First-principles data

PET-OMat-S (machine-learned potential) gives AlGaS3 (space group R3c) an E_form of -0.75 eV atom⁻¹.
MACE-MPA-0 (machine-learned potential) predicts that Ga3AlN3As (space group Amm2) has an E_form of -0.35 eV atom⁻¹.
PW91 gives BaPbTi2O6 (space group P4mm) (remark: doubtful: it relaxed to a cell whose proportions differ from the given one's by over 8%) an E_form of -2.95 eV atom⁻¹.
MACE-MPA-0 (machine-learned potential) predicts that Ba4Al2TaNbO12 (space group I4/mmm) has an E_form of -3.02 eV atom⁻¹.
DFT (PBEsol) predicts that Cd2HgZnTe4 (space group P3m1) (remark: doubtful: it includes the strain energy of another functional's geometry) has an E_form of -0.31 eV atom⁻¹.
DFT (PBE) predicts that Fe3Ge (space group Pm-3m) has an E_form of -0.10 eV atom⁻¹.
DFT (LDA) gives Ag2ZnSiSe4 (space group P-3m1) (remark: doubtful: it includes the strain energy of another functional's geometry) an E_form of -0.06 eV atom⁻¹.
r2SCAN+rVV10 predicts that HfTaCSi (space group R3m) (remark: doubtful: it includes the strain energy of another functional's geometry) has an E_form of -0.59 eV atom⁻¹.
vdW-DF2 gives RuFe (space group R-3m) (remark: not the ground state; doubtful: it includes the strain energy of another functional's geometry) an E_form of 0.24 eV atom⁻¹.
DFT (PBE) predicts that Ho2VMn5B2 (space group P4/mbm) has an E_form of -0.12 eV atom⁻¹.
DFT (PBE) predicts that TaRuRhAl (space group P4mm) (remark: doubtful: it includes the strain energy of another functional's geometry) has an E_form of -0.64 eV atom⁻¹.
DFT (r2SCAN) predicts that Nb3TaSi8 (space group C222) has an E_form of -0.48 eV atom⁻¹.
DFT (PBE) predicts that Pt2Ge (space group Pnma) (remark: doubtful: it includes the strain energy of another functional's geometry) has an E_form of -0.33 eV atom⁻¹.
r2SCAN+D3(BJ) gives HgZnTe2 (space group P-4m2) (remark: doubtful: it includes the strain energy of another functional's geometry) an E_form of -0.36 eV atom⁻¹.
DFT (PBEsol) predicts that Cu2ZnSnS4 (space group I-4) has an E_form of -0.49 eV atom⁻¹. In experiments on Cu2ZnSnS4 (I-4), the formation enthalpy is -468 kJ/mol (at 298 K, by reaction calorimetry from simple sulphides).
DFT (LDA) predicts that SiGe3 (space group P3m1) has an E_form of 0.03 eV atom⁻¹.